First-principles data

Task: estimate the LAK result for rock-salt HfC (Fm-3m).
Answer: isotropic shear modulus 198 GPa, isotropic Young's modulus 470 GPa, isotropic Poisson's ratio 0.185, elastic constant C11 532 GPa, elastic constant C12 107 GPa and elastic constant C13 107 GPa
Measurements on HfC (Fm-3m) find a shear modulus of 193 GPa (polycrystal, 298 K, C/Hf 0.967, adjusted to zero porosity), a Young's modulus of 410 GPa (ceramic), a Poisson's ratio of 0.18 (298 K), a C11 of 500 GPa (B1 NaCl, 298 K) and a C12 of 114 GPa (B1 NaCl, 298 K).

Q: What does B3LYP give for CsGdZnTe3 (cesium gadolinium zinc telluride) (Cmcm)?
A: The formation energy is -1.3 eV/atom.

Task: estimate the r2SCAN result for half-Heusler MnNiSb.
Answer: lattice constant a 5.890 Å
When MnNiSb (F-43m) is measured, a = 5.903 Å (bulk).

Task: estimate the rev-vdW-DF2 result for monoclinic As2Te3.
Answer: volume 29 Å³/atom
Experimentally, it has a volume of 28.45 Å³/atom (diffraction).